{"compound": "Cu2PbGeS4", "space_group": "I-4", "system": "(001)-plane biaxial strain: -2.4%", "method": "LAK", "calculated minimum vertical band gap [eV]": 1.460, "experimental value": "unstrained Cu2PbGeS4 (P31): smallest direct gap 1.78 eV (powder, diffuse reflectance)"}
{"compound": "Mg3HgO4", "space_group": "Cmmm", "system": "(100)-plane biaxial strain: -2.25%", "method": "HSE06@PBE", "calculated minimum vertical band gap [eV]": 2.532}